{"compound": "ReAlSi", "space_group": "I4mm, No. 107", "method": "r²SCAN+rVV10", "bulk modulus [GPa]": 227}
{"compound": "Ca₂YAsSe₂", "space_group": "Immm, No. 71", "method": "r²SCAN+rVV10", "bulk modulus [GPa]": 60}
{"compound": "Sr₂BeAl", "space_group": "R3m, No. 160", "method": "r²SCAN+rVV10", "bulk modulus [GPa]": 21}
{"compound": "PtBe₄Al", "space_group": "P6̄m2, No. 187", "method": "r2SCAN meta-GGA", "bulk modulus [GPa]": 149}
{"compound": "sillimanite (Al₂SiO₅)", "expt.": "bulk modulus = 170.8 GPa (sillimanite, single crystal, 298 K, adiabatic)", "method": "r2SCAN meta-GGA", "bulk modulus [GPa]": 174}
{"compound": "Ba2HgGe", "space_group": "Fm-3m", "method": "r2SCAN meta-GGA", "bulk modulus [GPa]": 31}
{"compound": "Na2CdBr4", "space_group": "Pbam", "method": "r²SCAN+rVV10", "bulk modulus [GPa]": 26}
{"compound": "PrNdTe₂", "space_group": "R3̄m, No. 166", "method": "r²SCAN+rVV10", "bulk modulus [GPa]": 64}
{"compound": "CrO₂", "space_group": "I4/m, No. 87", "expt.": "CrO2 (P42/mnm): bulk modulus = 235 GPa (powder, high-pressure X-ray diffraction)", "method": "r²SCAN+rVV10", "bulk modulus [GPa]": 136}
{"compound": "HfTa10Nb3C7", "space_group": "P3", "method": "r2SCAN meta-GGA", "bulk modulus [GPa]": 256}
{"compound": "Sr₂GaGeO₆", "space_group": "Fm3̄m, No. 225", "method": "r²SCAN+rVV10", "bulk modulus [GPa]": 179}
{"compound": "ZnV₄Se₈", "space_group": "F4̄3m, No. 216", "method": "r2SCAN meta-GGA", "bulk modulus [GPa]": 64}